Compound & Space group & Case & Method & Result & experiment \\
\hline
TiSe$_{2}$ & P6$_{3}$mc & under biaxial strain of -1.6% in the (0001) plane & r2SCAN+D3(BJ) & cell length a 3.476 Å; c-axis length 12.43 Å; theoretical density 5.257 g/cm³; average nearest-neighbour interatomic distance 2.532 Å; shortest bond length from Se to its first coordination sphere 2.531 Å; maximum first-shell bond length around selenium 2.536 Å & unstrained TiSe2 (hexagonal, P-3m1): density 5.26 g/cm³ \\
CoPrSi & P4/nmm & - & GGA-PBEsol & cell length a 3.942 Å; c-axis length 6.746 Å; theoretical density 7.219 g/cm³; average nearest-neighbour interatomic distance 2.521 Å & a = 4.035, c = 6.934 Å (PbFCl type) \\
VInO$_{4}$ & Cmcm & under biaxial strain of -1.5% in the (100) plane & r²SCAN & cell length a 5.804 Å; b 8.395 Å; c-axis length 6.545 Å; theoretical density 4.785 g/cm³; average nearest-neighbour interatomic distance 1.775 Å; shortest bond length from O to its first coordination sphere 1.657 Å & VInO4 (Cmcm): a = 5.758, b = 8.53, c = 6.587 Å (powder X-ray diffraction, on the paper's own axes); unstrained VInO4 (phase not stated): density 4.61 g/cm³ (crystalline phase) \\
ordered Hf$_{0.5}$Zr$_{0.5}$GeO$_{4}$ & Cm & - & r²SCAN & cell length a 10.75 Å; b 3.831 Å; c-axis length 7.618 Å; theoretical density 6.149 g/cm³; average nearest-neighbour interatomic distance 1.910 Å; β (conventional cell) 110.8 degrees & - \\